Calculated properties

HSE06@PBE gives the (10-10) surface plane of magnesium telluride in P63mc (11.8 Å film) an ionisation energy of 6.15 eV.
MACE-MPA-0 (machine-learned potential) gives Cu3NiAl4 in Im-3m a ΔHf of -0.29 eV per atom.
DFT (LDA) predicts that bismuth orthoniobate in Pmn21 (remark: doubtful: it includes the strain energy of another functional's geometry) has a ΔHf of -2.40 eV per atom.
PET-MAD-S 1.6 (machine-learned potential) predicts that the (010) surface of HfTa2NbO8 in Imm2 (7.0 Å film) has a surface formation energy of 0.98 J m-2.
DFT-PBEsol gives In substituting for Si (10-fold site) in TiTaSi4 in F222 (1 in 24) an a of 4.815 Å, a length of lattice vector b of 8.294 Å, a unit cell dimension c of 8.602 Å, a doped-site bond distance d_avg, averaged over the 10 nearest neighbours of 2.752 Å and a volumetric strain based on volume per atom of 1.873 %.
DFT (LDA) predicts that F substituting for O (site 6 of 6) in Pb3ZrTi2O9 in P4mm (1 in 18) has a calculated largest Eg near the Fermi energy of 2.075 eV and a calculated energy gap between occupied and unoccupied states of 0.000 eV.
DFT-PBE gives the (001) surface plane of Nb3N5 in Cmcm (15.5 Å film) an EA of 3.82 eV.
PW91 predicts that the (0001) surface plane of beta-trisilicon tetranitride (5.8 Å film) has an EA of 3.98 eV. As measured, Si3N4 (amorphous) has an electron affinity of 2.1 eV.
WC gives the (001) surface plane of titanium(IV) oxide in Pnma (13.6 Å film) a calculated direct band gap of 2.586 eV. Experiment gives bulk TiO2 (anatase, I41/amd) a smallest direct gap of 3.5 eV.
PBE+rVV10L gives an isolated sheet of BiSbTe3 in R3m (3 layers) a calculated direct band gap of 0.330 eV.
DFT-PBEsol gives Bi substituting for Ge (next to 1 Ge and 3 Sn) in SnGe3 in R3m (1 in 21) a substitution energy E_sub of 0.94 eV.
DFT (r2SCAN) gives substitutional Bi on the Sn site in SnGe2Te3 in Cm (1 in 4) a substitution energy E_sub of 0.82 eV.
HSE06@PBE predicts that the (11-20) surface plane of lanthanum lutetium oxide in P3m1 (7.5 Å film) has a calculated band gap of 4.37 eV. Experiment gives LaLuO3 (Pnma) an optical gap of 5.6 eV (at an unstated temperature, on a single crystal).
r²SCAN+D3(BJ) gives Bi2Sb2SeTe5 in Pm a ΔHf of -0.22 eV per atom.
DFT-PBEsol predicts that the (100) surface plane of ZrMoTe8 in P422 (6.5 Å film) has an electron work function of 4.66 eV.
DFT-PBEsol predicts that the (10-10) surface plane of tantalum(III) nitride in P63/mmc (7.5 Å film) has a DOS within ~0.2 eV of EF of 0.465 states/eV per atom.